Calculations on TiZrSb (space group I4mm, No. 107) with DFT (PBEsol) yield an electrical resistivity at 300 K of 45.8 μΩ cm.
With DFT-LDA, we obtain for ordered Hf0.8Zr0.2 (space group I4/m, No. 87) an atomic volume of 20.9 Å³/atom.
Calculations on O (space group Cmcm, No. 63) (under an applied pressure of 6 GPa) with DFT-LDA yield a calculated E_gap of 0.85 eV.
With DFT (PBEsol), we obtain for TaRu2RhAl2 (space group P4mm, No. 99) an enthalpy of formation of -0.69 eV atom⁻¹.
With r2SCAN meta-GGA, we obtain for Ti2ZnSn (space group I-4m2, No. 119) an atomic volume of 17.4 Å³/atom.
Calculations on Ni5SiAs (space group P4/mmm, No. 123) with MACE-MPA-0 (machine-learned potential) yield a lowest q = 0 optical phonon frequency ν_opt (minus sign if imaginary) of 130.1 cm-1.
Calculations on CoAu2CuSn2 (space group Immm, No. 71) (-0.75% [100] uniaxial strain) with PET-OMat-S (machine-learned potential) (remark: not the ground state) yield a total energy per atom referenced to zero strain of 0.212 meV atom⁻¹ and a uniaxial stress (+ tensile, − compressive) of -0.502 GPa.
With SevenNet-0 (machine-learned potential), we obtain for MgZn4Se2STe2 (space group Cm, No. 8) a GH of 16.41 GPa, an E_Hill of 44.29 GPa, a highest phonon frequency at q = 0 for the cell used in the calculation of 303.8 cm-1, a ΔE_mix vs. Cm MgZn4Se3Te2 and Cm MgZn4S3Te2 of 1.629 meV atom⁻¹, a ν (Hill average) of 0.349 and a longitudinal acoustic velocity (polycrystalline average) of 3.882 km/s.
Calculations on ZnRh2NiC (space group P4/mmm, No. 123) with DFT (PBEsol) yield an incompressibility of 240 GPa.
Calculations on Ca2AuO2Br (space group R-3m, No. 166) with SevenNet-0 (machine-learned potential) yield an elastic modulus C44 of 13.64 GPa, a ν (Hill average) of 0.337, a longitudinal acoustic velocity (polycrystalline average) of 4.055 km/s, an aggregate shear-wave velocity VS of 2.009 km/s and an elastic Debye temperature θD of 244.6 K.
With DFT-LDA, we obtain for Li6BiSb (space group P4/mmm, No. 123) a ΔE_mix vs. Fm-3m Li3Sb and Fm-3m Li3Bi of 1.808 meV atom⁻¹.
With PBEsol+D3, we obtain for Sr2Sb2O2S3 (space group C2/m, No. 12) (biaxially strained by +2.4% in the (001) plane) a calculated direct gap Eg,dir of 0.972 eV. In experiments on unstrained Sr2Sb2O2S3 (P21/c), the band gap is 2.44 eV (powder, diffuse reflectance).
With HSE06 hybrid DFT, we obtain for KSnBr3 (space group R3c) a directionally averaged hole effective mass (harmonic mean) of 0.488 m₀, a GH of 2.63 GPa, an E_Hill of 6.57 GPa, an elastic modulus C11 of 9.51 GPa, an elastic modulus C12 of 4.53 GPa and an elastic modulus C13 of 2.35 GPa.
Calculations on SrPdAlSi2 (space group I-4m2) with r2SCAN meta-GGA yield an atomic volume of 18.6 Å³/atom.
Calculations on Cd2HgZnTe4 (space group R3m, No. 160) with PET-MAD-S 1.6 (machine-learned potential) yield an enthalpy of formation of -0.48 eV atom⁻¹.
Calculations on TiRu2PtAl2 (space group Cmmm) with optPBE-vdW yield an atomic volume of 14.3 Å³/atom.